Formula	Space group	Case	Method	Remark	Result	expt.
Cu2MoTi	Pmn2_1	-	MACE-MPA-0 (machine-learned potential)	-	bulk elastic modulus 154 GPa	-
ordered Ga0.5Al0.5N	P3m1	Al_Ga^{0} defect (site 2 of 3), 48-atom cell, from the pure elements	PET-OMat-S (machine-learned potential)	-	formation enthalpy -1.88 eV	-
CLYC (YLiCs2Cl6)	-	-	HSEsol	-	theoretical largest Eg near the Fermi energy 6.291 eV; theoretical HOMO-LUMO gap 6.291 eV	band gap 7.5 eV (estimate from optical spectroscopy)
Ta4ScLuY2O16	C2	-	DFT (LDA)	-	average volume per atom 11.4 Å³ per atom	-
rocksalt NiO	-	-	DFT (PBEsol)	doubtful	density of electronic states g(E) within roughly 0.4 eV on either side of the Fermi level 0.948 states/eV per atom	-
ordered W0.5Mo0.5S1.5Se0.5	Cm	2D form, 1 layer	rev-vdW-DF2	doubtful	ionization potential 6.06 eV	-
NbHfC2	P-6m2	(11-20) facet, 6.4 Å film	DFT (PBE)	-	mean nearest-neighbour (NN) spacing 2.141 Å; height difference between the highest and lowest nuclei in the film 4.847 Å; minimum interatomic distance 2.061 Å	-
hcp Ag	-	(10-10) facet, 9.9 Å film	DFT (r2SCAN)	doubtful: it includes the strain energy of another functional's geometry	surface energy per unit area 0.90 J m-2	Ag (Fm-3m): mean surface energy 1.1 J/m²
Si2CGe	P-4m2	neutral C vacancy, under -1% of biaxial strain in the (001) plane (on the ordered crystal's own axes), 32-atom cell	r2SCAN+rVV10	-	density of electronic states g(E) within roughly 0.4 eV on either side of the Fermi level 0.269 states/eV per atom	-
Si3C	Imm2	-	Tersoff (force field)	-	bulk elastic modulus 145 GPa	-
CdZnO2	P3m1	(11-20) surface, 5.1 Å film	HSE03	-	ionization potential 6.47 eV	-
ordered Mg0.2Zn0.8S	Imm2	-	DFT (PBEsol)	-	εs 8.5	-
WNb	Cmmm	(100) facet, 9.6 Å film	SevenNet-0 (machine-learned potential)	-	surface energy per unit area 3.22 J m-2	-
ordered Si0.5Ge0.5	Pmma	Al_Si defect, under -1.2% of biaxial strain in the (100) plane ({110} on the underlying cubic axes), 1 in 16	DFT (PBEsol)	-	cell length a 3.972 Å; cell length b 3.888 Å; lattice parameter c 5.485 Å; average nearest-neighbor distance at the 4-coordinate dopant site 2.430 Å; ΔV_atom/V_atom 0.554 %	-
wurtzite BN	-	O_N defect, 1 in 18	DFT (PBEsol)	-	cell length a 2.548 Å; lattice parameter c 4.213 Å; average nearest-neighbor distance at the 4-coordinate dopant site 1.664 Å; ΔV_atom/V_atom 0.609 %	-
GeSi3O8	Cmmm	Nb substituting for Ge, 1 in 4	PBE0+D3(BJ)-ATM	-	theoretical HOMO-LUMO gap 3.449 eV; net spin magnetic moment per cell 1 μB; max. atomic spin moment ms 0.476 μB	-
Al	-	(111) film, about 12 Å thick, with Sb for the outermost Al	PBE+D3	-	theoretical electronic band gap 0.00 eV	-
PbGeSSe	Pmn21	-	DFT (PBE)	-	formation energy -0.38 eV per atom	-
LiBr	I4/mmm	H_i^{0} defect, under +2% of biaxial strain in the (001) plane, 32-atom cell, Br-rich	DFT (LDA)	doubtful: it includes the strain energy of another functional's geometry	formation enthalpy 2.25 eV	-
FeBiO3	R3c	(11-20) facet, 5.5 Å film	DFT (PBEsol)	not the ground state	magnetic moment 0.75 Bohr magnetons per atom	-
MgZn4O5	Cm	neutral Mg-on-Zn antisite (site 1 of 4), 30-atom cell	DFT (PBE)	-	average outward movement of the atoms coordinating the defect site -0.020 Å; maximum change in position of a host atom 0.025 Å	-
Al2GaN3	Cm	Si_Al defect (site 2 of 4), 1 in 8	PET-OMat-S (machine-learned potential)	-	substitutional energy 1.65 eV	-
InTe	R3m	2D form, 2 layers	r2SCAN+D3(BJ)	-	electron affinity χ 3.88 eV	-
NaLi5ZnGa2	Cm	-	DFT (PBEsol)	-	formation energy -0.12 eV per atom	-
α-quartz SiO2	-	(0001) facet, 10.9 Å film	PBE0@PBE	-	ionization potential 10.15 eV	SiO2 (amorphous): ionisation energy 9.4 eV
HfTe2	Fd-3m	In_Hf defect, 1 in 16	PET-OMat-S (machine-learned potential)	-	substitutional energy 2.12 eV	-
NbWSe4	-	Bi substituting for Nb in a sheet, 16.7% Bi	GFN1-xTB (tight binding)	-	density of electronic states g(E) within roughly 0.4 eV on either side of the Fermi level 0.678 states/eV per atom	-
ZrSiSe	P4/nmm	(100) facet, 12.6 Å film	MACE-MPA-0+D3(BJ) (machine-learned potential)	-	surface energy per unit area 1.86 J m-2	-
ordered ZrGe0.75Sn0.25	P3m1	Sb_Ge defect (next to 3 Sn and 3 Zr), under +2.4% of biaxial strain in the (0001) plane (on the ordered crystal's own axes), 16.7% Sb	DFT (PBEsol)	-	cell length a 3.654 Å; lattice parameter c 15.45 Å; average nearest-neighbor distance at the 6-coordinate dopant site 2.911 Å; ΔV_atom/V_atom 1.951 %	-
PbAs2O6	P-31m	(11-20) facet, 10.0 Å film	RPBE	-	ionization potential 7.19 eV	-
ZnMg2O3	C2/m	(001) facet, 17.0 Å film	DFT (PBEsol)	-	electron affinity χ 3.60 eV	-
bcc Fe	-	(110) facet, 4.0 Å film	DFT (PBE)	-	surface energy per unit area 2.44 J m-2	Fe (Im-3m): mean surface energy 1.95 J/m² (in ultra high vacuum or helium)